Simulation summary

* FeV2O4 (Fd-3m): vdW-DF-cx lattice parameter a 8.323 Å [measured: a = 8.454 Å (cubic spinel, 298 K)]
* hexagonal Mn3Ge (P63/mmc): B3LYP enthalpy of formation -0.02 eV/atom
* gadolinium hexaboride (GdB6) (Pm-3m): hybrid DFT (HSE06) enthalpy of formation -0.45 eV/atom
* pyrochlore La2Hf2O7 (Fd-3m): revTPSS average volume per atom 14.2 Å^3/atom
* chalcopyrite cadmium germanium diphosphide (I-42d): r2SCAN+rVV10 lattice parameter a 5.740 Å, c lattice constant 10.788 Å [measured: a = 5.74 Å]
* chalcopyrite cadmium tin diphosphide (I-42d): SCAN lattice parameter a 5.911 Å, c lattice constant 11.592 Å [measured: a = 5.9 Å]
* Ti2Ag (I4/mmm): optB88-vdW enthalpy of formation -0.08 eV/atom [measured: formation enthalpy -6.901 kJ/mol, or -0.02384 eV/atom (powder, direct synthesis calorimetry)]
* titanium(II) bromide (TiBr2) (P-3m1): HSEsol theoretical band gap 2.29 eV
* ZrTe3O8 (Ia-3): DFT-LDA electronic dielectric constant 5.20
* rock-salt barium monoxide (Fm-3m): BLYP TO phonon frequency at Γ 77.5 1/cm [measured: zone-centre TO phonon 132 cm⁻¹ (cubic)]
* chromous orthosilicate (Cr2SiO4) (Fddd): MS2 theoretical band gap 2.32 eV
* NaCl-type calcium monotelluride, on the r2SCAN+rVV10 structure: G₀W₀@HSE06 theoretical band gap 3.21 eV [measured: optical gap 4.1 eV]
* Hf3Si2 (hafnium silicide) (P4/mbm): rev-vdW-DF2 average volume per atom 17.9 Å^3/atom
* Tl6SI4 (P4/mnc): HSE06+D3 theoretical direct gap Eg^dir 1.88 eV [measured: band gap 2.1 eV]
* C-type scandium(III) oxide: optB86b-vdW enthalpy of formation -3.77 eV/atom [measured: formation enthalpy -1908 kJ/mol (298 K, Kubaschewski thermochemical tables)]
* kesterite copper zinc tin sulfide: r2SCANh lattice parameter a 5.413 Å, c lattice constant 10.818 Å [measured: a = 5.435, c = 10.844 Å (kesterite, neutron powder diffraction)]